DFT results

| Compound | Space group | System | Functional | Remark | Result | experimental value |
|---|---|---|---|---|---|---|
| ordered Ta₀.₅Nb₀.₅SSe | P6̄m2, hexagonal | - | optB88-vdW | - | near-Fermi-level density of states (DOS, window half-width ≈ 0.2 eV) 0.887 states/eV per atom | - |
| Hf₄CN₃ | C2/m, monoclinic | under biaxial strain of +3% in the (001) plane, other dimensions fixed | PBE | doubtful | strain energy per atom 38.68 meV/atom | - |
| CoIrRu | P3m1, trigonal | -2.25% biaxial strain parallel to (0001) | PBEsol | - | total magnetic moment per atom 0.00 Bohr magnetons per atom | - |
| Zn₂SnMgO₄ | P4̄2m, tetragonal | -0.8% axial strain in the [001] direction | PBE | - | average strain perpendicular to the loading direction 0.320 % | - |
| CuF | I4/mmm, tetragonal | - | WC | - | near-Fermi-level density of states (DOS, window half-width ≈ 0.2 eV) 0.643 states/eV per atom; mean Fermi velocity ⟨vF⟩ 1.830 10⁵ m/s; highest spin moment of any atom 0.000 Bohr magnetons | - |
| HfO₂ | P4₂/nmc, tetragonal | under biaxial strain of +2.25% in the (001) plane, other dimensions fixed | PET-OMAD-S (machine-learned potential) | without LO-TO splitting | ω_max(Γ) 619 cm⁻¹ | unstrained HfO2 (monoclinic, P21/c): highest zone-centre phonon = 774 cm⁻¹ (highest Raman-active mode, Raman spectroscopy) |
| Hf2SSe2Te | P3m1 | - | LDA | - | near-Fermi-level density of states (DOS, window half-width ≈ 0.2 eV) 0.372 states/eV per atom | - |
| CdBa₃F₈ | Pm, monoclinic | +1.2% axial strain in the [100] direction | PBEsol | - | d_max from Ba to its first coordination shell 2.999 Å; average strain perpendicular to the loading direction -0.316 % | - |
| CuPt-ordered InP₀.₅As₀.₅ | - | +0.5% axial strain in the [0001] direction | SCAN | - | strain energy per atom 0.145 meV/atom; axial stress under uniaxial loading (tensile positive) 0.527 GPa | - |
| VWS₄ | P6̄m2, hexagonal | - | r2SCAN | doubtful: it includes the strain energy of another functional's geometry | formation energy from the elements -0.98 eV/atom | - |
| orthorhombic MgSiN2 | Pna21 | +2.4% biaxial strain in the (010) plane, other dimensions held | PBE0@PBE | - | computed lowest direct band-gap energy E_dir 6.116 eV | MgSiN2 (Pna21): smallest direct gap = 6.35 eV (film, optical transmittance) |
| BiIn | F4̄3m, cubic | -2.4% biaxial strain parallel to (110) | optB88-vdW | - | atomic volume 39.8 Å³/atom | unstrained BiIn (P4/nmm): volume = 29.88 Å³/atom (diffraction) |